DFT results

crystal, symmetry, system, measured, method, remark, result
CaRh2Ge2, P4/nmm, "(100) surface, 4.2 Å film", -, r2SCAN, -, electronic DOS in a window of about ±0.2 eV centered on the Fermi energy 0.535 states/eV per atom
AgCu₃, P4/nmm, "(100) surface, 8.2 Å slab", -, PBEsol, -, surface formation energy 1.58 J/m2
LaZn4, Cmcm, -, -, r2SCAN, -, electronic DOS in a window of about ±0.4 eV centered on the Fermi energy 0.559 states/eV per atom
Cd₂Hg₃ZnS₆, P3m1, "neutral S monovacancy (site 5 of 6), vs. pure elements, 48 atoms/cell", -, PBEsol, -, E_form 2.02 eV
CaMg₂Rh, Pnma, "neutral Ca monovacancy, 32-site supercell", -, AM05, -, electronic DOS in a window of about ±0.4 eV centered on the Fermi energy 0.469 states/eV per atom
Rb2PdF6, Fm-3m, "(111) surface, 19.8 Å film", -, PBEsol, -, electron affinity χ 4.63 eV
MoIr₂Al, P4/mmm, "(110) surface, 6.0 Å slab", -, r2SCAN, -, surface formation energy 2.98 J/m2
brookite TiO₂, Pbca, "(010) surface, 4.6 Å slab", "bulk TiO2 (brookite, Pbca): band gap 3.2 eV", HSE06, -, calculated bandgap 5.00 eV
Sr3ScTi2O9, P-3m1, "neutral Ti vacancy, 30-atom cell", -, r2SCAN, -, electronic DOS in a window of about ±0.4 eV centered on the Fermi energy 0.819 states/eV per atom
K₂MgSnTe₄, I4̄2m, "(100) surface, 8.6 Å slab", -, HSE06, -, electron affinity χ 3.77 eV
TiS₂, I4/m, "neutral S-on-Ti antisite, Ti-rich case, periodic cell with 36 atoms", -, PBEsol, -, E_form 7.16 eV
KMnSb, P4/nmm, "(100) surface, 6.8 Å slab", -, r2SCAN, not the ground state, net magnetization 1.22 μ_B/atom
SrAu₆Ge, R3̄m, -, -, PBEsol, -, electronic DOS in a window of about ±0.2 eV centered on the Fermi energy 0.329 states/eV per atom; Voigt–Reuss–Hill shear modulus 12.26 GPa; Young's modulus E in the Hill approximation 35.33 GPa; stiffness matrix element C11 158.3 GPa; stiffness matrix element C12 89.20 GPa; stiffness matrix element C13 71.75 GPa
InAl₃AsSb₃, Amm2, "Ge-for-Al substitution (next to 1 As and 3 Sb), 1 out of 12", -, PBEsol, doubtful, ΔE_sub 1.10 eV
Cu₇Al, R3̄m, "(112̄0) surface, 6.4 Å slab", -, SOGGA, -, electronic DOS in a window of about ±0.2 eV centered on the Fermi energy 0.306 states/eV per atom
Na5GaGe2, P21/m, "(001) surface, 8.1 Å film", -, HISS, -, calculated Eg^dir 0.722 eV
IrRh₃Cu₃, P6₃/m, -, -, PBEsol, -, electronic DOS in a window of about ±0.4 eV centered on the Fermi energy 1.030 states/eV per atom; Voigt–Reuss–Hill shear modulus 83.52 GPa; Young's modulus E in the Hill approximation 224.9 GPa; stiffness matrix element C11 380.9 GPa; stiffness matrix element C12 193.1 GPa; stiffness matrix element C13 163.9 GPa
SrTa₄O₁₁, P6₃22, "S-for-O substitution (site 2 of 3), 1 out of 22", -, r2SCAN, -, ΔE_sub 4.18 eV
Au₅Cu, P6̄2m, "neutral Cu monovacancy, 36-site supercell", -, r2SCAN+rVV10, -, electronic DOS in a window of about ±0.4 eV centered on the Fermi energy 0.315 states/eV per atom
GeSe, Imm2, "(010) surface, 15.8 Å slab", "bulk GeSe (Pnma): smallest direct gap 1.15 eV (single crystal, room-temperature absorption)", HSE06, -, calculated Eg^dir 1.553 eV
MgLaIr₂Ge₂, P3̄m1, "(101̄0) surface, 15.0 Å slab", -, r2SCAN, -, electronic DOS in a window of about ±0.2 eV centered on the Fermi energy 0.490 states/eV per atom
BaSrCuGe, R3m, -, -, r2SCAN+rVV10, -, ΔHf -0.40 eV atom⁻¹
Mg₆VZnO₈, P4/mmm, -, -, PBEsol+DMFT, -, highest long-lived on-site d-electron moment in the paramagnetic (PM) phase 2.919 μ_B; maximum short-time (τ = 0) d-shell moment 2.991 μ_B
La₃In₃Ga, P1̄, -, -, r2SCAN+SOC, -, electronic DOS in a window of about ±0.4 eV centered on the Fermi energy 0.771 states/eV per atom
V₃Mo₂, R3̄m, "neutral vanadium monovacancy (next to 7 Mo and 7 V), Mo-rich case, periodic cell with 35 atoms", -, HSE06, doubtful: it includes the strain energy of another functional's geometry, E_form 3.54 eV
Cu3AgCd2I8, C2, -, -, PET-OMat-S (machine-learned potential), -, Voigt–Reuss–Hill shear modulus 7.54 GPa; Young's modulus E in the Hill approximation 19.44 GPa; maximum zone-centre vibrational frequency of the computational cell 137.1 cm-1; ΔH_mix relative to Ag₂CdI₄ (I4̄2m) and Cu₂CdI₄ (I4̄2m) 3.017 meV/atom; isotropic Poisson ratio (VRH) 0.288; longitudinal wave velocity of the polycrystalline aggregate 2.225 km/s
Li₂PtH₆, Fm3̄m, "In-for-Pt substitution, 1 out of 8", -, LDA, doubtful: it includes the strain energy of another functional's geometry, ΔE_sub 5.81 eV
Zr₄RhGe, I422, -, -, SevenNet-0 (machine-learned potential), -, stiffness matrix element C44 13.99 GPa; isotropic Poisson ratio (VRH) 0.437; longitudinal wave velocity of the polycrystalline aggregate 4.449 km/s; polycrystalline transverse sound velocity 1.489 km/s; Debye temperature derived from elastic moduli 185.4 K
La₃Bi₂Te, P3̄m1, "(112̄0) surface, 6.9 Å slab", -, r2SCAN+rVV10, -, surface formation energy 1.07 J/m2
A15 Ti3Ir, Pm-3n, -, "band gap 0 eV (A15, a metal, no gap)", r2SCAN, -, calculated bandgap 0.00 eV
V₂Ir₃Zn, P4/mmm, "(101) surface, 10.7 Å slab", -, rVV10, -, E_vac − EF 4.68 eV
RuAgCu2, P3m1, "(11-20) surface, 4.0 Å film", -, r2SCAN, -, net magnetization 0.33 μ_B/atom